How well do first-principles methods describe CsMnZr6I14 (Cmce)?

Volume: lab: 34.61 Å³/atom (diffraction) | calculated: r²SCAN+rVV10 34.84 Å³/atom